Computed values

SG4 run on lead aluminum sulfide PbAl2S4 in I422 finished: calculated minimum direct energy gap = 2.269 eV
HSE06 run on In3Al4P7 in R3m, +2.4% uniaxial strain along [1-100] finished: calculated minimum direct energy gap = 2.442 eV
LAK run on KHCl2 in I4/mcm finished: calculated minimum direct energy gap = 6.350 eV
LDA run on KZnSb in P63/mmc finished: calculated minimum direct energy gap = 0.725 eV
vdW-DF3-opt2 run on MgSr2BaSi2O8 in P-3m1 finished: calculated minimum direct energy gap = 5.039 eV
HISS+SOC run on epsilon-molybdic anhydride, uniaxial strain ∥ [001]: +0.75% finished: calculated minimum direct energy gap = 4.926 eV [measured: MoO3 (orthorhombic alpha-MoO3, Pnma): smallest direct gap 3.2 eV (nanostructure, diffuse reflectance spectroscopy)]
DD-RSH-CAM run on rhombohedral tungsten(IV) sulfide, +6.75% [11-20]/[0001] shear strain finished: calculated minimum direct energy gap = 2.479 eV [measured: unstrained WS2 (3R, R3m): smallest direct gap 2.06 eV (77 K, A exciton transition energy, exciton binding not added)]
r2SCAN+D3(BJ)-ATM run on sulfurous anhydride (SO2) in P1, at 0.5 GPa finished: calculated minimum direct energy gap = 3.270 eV
SCAN0 run on lanthanum indium telluride LaInTe2 in R3m, uniaxial strain ∥ [11-20]: +2% finished: calculated minimum direct energy gap = 2.817 eV
HSE06 run on scandium indium oxide ScInO3 in P6_3/mmc finished: calculated minimum direct energy gap = 3.945 eV
HSE06 run on AlGaB2N4 in Pm finished: calculated minimum direct energy gap = 5.564 eV, hole eff. mass (directional harmonic avg.) = 0.744 m_e
PBEsol run on MgBe5S4Te2 in P3m1 finished: calculated minimum direct energy gap = 1.611 eV
r2SCAN run on Cd2YSbO6 in R3, +1.5% [0001]/[11-20] shear strain finished: calculated minimum direct energy gap = 2.498 eV
HSE06 run on strontium trisulfide (SrS3) in Aea2 finished: calculated minimum direct energy gap = 2.127 eV
SCC-DFTB (tight binding) run on lonsdaleite elemental silicon, ε_biax = -1% in the (11-20) plane finished: calculated minimum direct energy gap = 1.385 eV [measured: unstrained Si (Fd-3m): smallest direct gap 3.4 eV (298 K, at Γ)]
r2SCAN+SOC run on ZnCd4SeTe4 in I-4m2, -2.25% biaxial strain in (001), no Poisson relaxation finished: calculated minimum direct energy gap = 0.930 eV